First-principles data

According to MACE-MPA-0 (machine-learned potential), Zr2HfSiO8 (space group I-4m2, #119) (remark: without LO-TO splitting) has an ω_max(Γ) of 905 cm⁻¹.
According to DFT-r2SCAN, V2MoRu (space group Fm-3m, #225) (at 1.5 GPa) (remark: without LO-TO splitting) has an ω_max(Γ) of 258 cm⁻¹.
At the MACE-MPA-0 (machine-learned potential) level, cubic barium zirconate (space group Pm-3m, #221) (at 4 GPa) (remark: without LO-TO splitting) shows an ω_max(Γ) of 509 cm⁻¹. In the lab, BaZrO3 (cubic perovskite, Pm-3m) at ambient pressure shows a highest zone-centre phonon of 516 cm⁻¹ (single crystal, infrared reflectivity with Kramers-Kronig analysis).
At the PET-OMAD-S (machine-learned potential) level, Ag2HfMoO6 (space group R-3, #148) (remark: without LO-TO splitting) shows an ω_max(Γ) of 835 cm⁻¹.
According to MACE-MPA-0 (machine-learned potential), Ti4C3N (space group Pm-3m, #221) (remark: without LO-TO splitting) has an ω_max(Γ) of 602 cm⁻¹.
At the DFT-r2SCAN level, ordered Ga0.5Al0.5N (space group C2/m, #12) (on the lattice of ScAlN2) (remark: without LO-TO splitting) shows an ω_max(Γ) of 643 cm⁻¹.
At the MACE-MPA-0 (machine-learned potential) level, RuNiGe2 (space group P21, #4) (remark: without LO-TO splitting) shows an ω_max(Γ) of 250 cm⁻¹.
At the DFT-PBE level, InAlS3 (space group P63/mmc) (remark: without LO-TO splitting) shows an ω_max(Γ) of 428 cm⁻¹.
At the PET-OMAD-S (machine-learned potential) level, TiW (space group Cmmm, #65) (+1% biaxial strain in the (010) plane) (remark: without LO-TO splitting) shows an ω_max(Γ) of 228 cm⁻¹.
According to DFT-r2SCAN, a sheet of As2Se3 (+1.6% biaxial strain in its plane) (remark: doubtful: it relaxed to a cell whose proportions differ from the given one's by over 8%; without LO-TO splitting) has an ω_max(Γ) of 291 cm⁻¹.
According to MACE-MPA-0 (machine-learned potential), LuGaAl2O6 (space group R3) (remark: without LO-TO splitting) has an ω_max(Γ) of 698 cm⁻¹.
At the MACE-MPA-0 (machine-learned potential) level, TaWCrN3 (space group P3m1, #156) (remark: without LO-TO splitting) shows an ω_max(Γ) of 523 cm⁻¹.
According to PET-OMat-S (machine-learned potential), a nanosheet of ordered InTe0.5Se0.5 (+2% biaxial strain in its plane) (remark: without LO-TO splitting) has an ω_max(Γ) of 194 cm⁻¹.
At the GFN1-xTB (tight binding) level, Ga4PAs2Sb (space group Pmm2) (remark: without LO-TO splitting) shows an ω_max(Γ) of 301 cm⁻¹.
According to DFT-PBE, α-cristobalite SiO2 (space group P41212) (remark: without LO-TO splitting) has an ω_max(Γ) of 1113 cm⁻¹. Experiment gives it a highest zone-centre phonon of 1196 cm⁻¹ (powder, infrared spectroscopy).
According to MACE-MPA-0 (machine-learned potential), NaTl3 (space group Pm-3m, #221) (remark: without LO-TO splitting) has an ω_max(Γ) of 125 cm⁻¹.